Cu2CdSnS2Te2 (space group C2) by DFT (r2SCAN) => ρ$_{calc}$ 5.538 g/cm^3, mean nearest-neighbour (NN) spacing 2.432 Å, lattice parameter a 12.96 Å, lattice parameter b 5.898 Å, unit-cell parameter c 5.920 Å, cell angle beta (conventional cell) 116.1 degrees
orthorhombic strontium calcium tin oxide SrCaSn$_2$O$_6$ (space group Imm2), at the lattice parameters of SrPbSn$_2$O$_6$ by DFT (PBEsol) => mean nearest-neighbour (NN) spacing 2.154 Å, average nearest-neighbor distance at the 5-coordinate Ca site 2.435 Å
tetragonal intermetallic TaMo$_8$ (space group I4/mmm), external pressure of 4.5 GPa by DFT (PBEsol) => lowest optical-branch frequency at the BZ center (negative for an imaginary mode) 130.5 cm^-1
orthorhombic intermetallic CaPdCu (space group Imma) by PET-OMat-S (machine-learned potential) (remark: without LO-TO splitting) => top zone-centre optical mode 221 cm^-1
hexagonal intermetallic BaHgSn (space group P$\bar{6}$m2) by DFT (LDA) => cell volume per atom 32 Å3/atom; vs lab value: BaHgSn (P63/mmc): volume = 33.17 Å³/atom (diffraction)
monoclinic strontium gold bismuth oxide Sr$_2$AuBiO$_6$ (space group C2/m) by DFT (PBEsol) => polycrystalline shear wave velocity 2.052 km s⁻¹, Debye temperature (elastic) 278.9 K
IrRh2Zn (space group I-4m2) by DFT (LDA) => calculated band gap 0.0 eV
rhombohedral potassium tin phosphide KSnP (space group R3m) by DFT (PBEsol) => hole effective mass m$_h$* harmonically averaged over directions 0.401 mₑ, G$_{VRH}$ 19.06 GPa, E$_{Hill}$ 47.50 GPa, elastic tensor component C$_{11}$ 68.03 GPa, elastic tensor component C$_{12}$ 21.28 GPa
tetragonal AgBTe$_2$ (space group I$\bar{4}$2d) by SevenNet-l3i5 (machine-learned potential) => formation energy from the elements 0.2 eV/atom
trigonal ZrTiSe$_2$Te$_2$ (space group P3m1) by rVV10 => formation energy from the elements -1.0 eV/atom
trigonal ordered Ge$_{0.4375}$Si$_{0.5625}$ (space group P3m1) by DFT (PBEsol) => cell volume per atom 21 Å3/atom
Ag2ZnGeS4 (space group I-42m) by r2SCAN50 => cell volume per atom 21 Å3/atom
tetragonal calcium aluminum nitride Ca$_3$AlN$_3$ (space group P4/mmm) by PET-OMAD-S (machine-learned potential) => cell volume per atom 16 Å3/atom
Be3ZnSe4 (space group P-43m), at 5 GPa by LAK => calculated band gap 3.4 eV
Si2GeC (space group P-4m2) by AM05 => cell volume per atom 15 Å3/atom
MgPb3Sn2Se6 (space group P3m1) by DFT (PBEsol) => cell volume per atom 26 Å3/atom
trigonal Mn$_2$RuC$_6$As$_6$ (space group P$\bar{3}$1m) by DFT (PBEsol) => net magnetization 0.7 μB per atom
orthorhombic hafnium tantalum nickel silicide HfTaNiSi$_3$ (space group Amm2) by DFT (r2SCAN) => formation energy from the elements -0.4 eV/atom
rhombohedral vanadium molybdenum fluoride VMoF$_6$ (space group R$\bar{3}$) by DFT (r2SCAN) => cell volume per atom 13 Å3/atom
tetragonal Au$_2$SbCuIn$_2$ (space group P$\bar{4}$m2) by hybrid DFT (HSE06) => formation energy from the elements -0.1 eV/atom
α-As2Te3 (space group C2/m) by HSE06+D3 => cell volume per atom 29 Å3/atom; vs lab value: volume = 28.45 Å³/atom (diffraction)
monoclinic In$_2$BNP$_2$ (space group Cm), at the lattice parameters of Ga$_2$BNP$_2$ by DFT (r2SCAN) => electronic density of states near the Fermi level (within about 0.2 eV) 0.029 states/eV per atom
rhombohedral ordered GaP$_{0.5}$Sb$_{0.5}$ (space group R3m), +2.4% biaxial strain parallel to (0001) by DFT (PBEsol) => E$_{strain}$ 11.57 meV per atom, mean in-plane stress (negative in compression) 3.063 GPa
hexagonal barium fluoride (space group P$\bar{6}$2m) by PET-MAD-S 1.6 (machine-learned potential) => energy relative to the fluorite phase 25.96 meV per atom